{"formula": "CrVF5", "sg": "No. 15", "xc": "r²SCAN+U+rVV10", "atomic volume [Å³ per atom]": 12.7}
{"formula": "Li2ZnSiO4 (lithium zinc silicate)", "sg": "No. 7", "xc": "r2SCAN meta-GGA", "atomic volume [Å³ per atom]": 10.2}
{"formula": "NaLiSe", "sg": "No. 62", "xc": "r2SCAN meta-GGA", "atomic volume [Å³ per atom]": 19.4}
{"formula": "Li2BaSb2", "sg": "No. 139", "xc": "r²SCAN+rVV10", "atomic volume [Å³ per atom]": 26.8}
{"formula": "Ta2OsIrSi2", "sg": "No. 26", "xc": "DFT (PBE)", "atomic volume [Å³ per atom]": 15.0}
{"formula": "Sr2VO(PO4)2", "sg": "No. 9", "xc": "r²SCAN+U", "atomic volume [Å³ per atom]": 12.1}
{"formula": "Na2CoGeO4", "sg": "Pc", "xc": "r2SCAN meta-GGA", "atomic volume [Å³ per atom]": 13.3, "measured": "volume 13.38 Å³/atom (diffraction)"}
{"formula": "FrCuF3", "sg": "No. 20", "xc": "r2SCAN meta-GGA", "atomic volume [Å³ per atom]": 17.9}
{"formula": "Cs3FeO4", "sg": "No. 23", "xc": "r²SCAN+U", "atomic volume [Å³ per atom]": 39.0}
{"formula": "AlRuO4", "sg": "No. 113", "xc": "r2SCAN meta-GGA", "atomic volume [Å³ per atom]": 9.8}
{"formula": "BaHgO2", "sg": "No. 194", "xc": "HSE06 hybrid DFT", "atomic volume [Å³ per atom]": 23.9, "measured": "BaHgO2 (P6322): volume 20.59 Å³/atom (diffraction)"}
{"formula": "Ag2ScAlSe4", "sg": "No. 82", "xc": "r²SCAN+rVV10", "atomic volume [Å³ per atom]": 25.8}
{"formula": "Gd4Mg5Ag7", "sg": "No. 215", "xc": "DFT (PBE)", "atomic volume [Å³ per atom]": 22.4}
{"formula": "LiFeSe2", "sg": "No. 160", "xc": "r²SCAN+rVV10", "atomic volume [Å³ per atom]": 22.7}
{"formula": "TiNi4Si", "sg": "No. 31", "xc": "r2SCAN meta-GGA", "atomic volume [Å³ per atom]": 11.2}
{"formula": "WMoF6", "sg": "P4/mmm", "xc": "HSE06 hybrid DFT", "atomic volume [Å³ per atom]": 17.1}